Calculated properties

HSE06@PBE gives 3C-SiC in F-43m (at 3 GPa) a calculated smallest direct gap of 5.789 eV. In experiments on SiC (cubic, F-43m) at ambient pressure, the smallest direct gap is 6.0 eV (300 K). DFT-LDA predicts that half-Heusler ScNiSb in No. 216 has a calculated band gap of 0.28 eV. When it is measured, the band gap is 0.38 eV (Arrhenius fit of resistivity).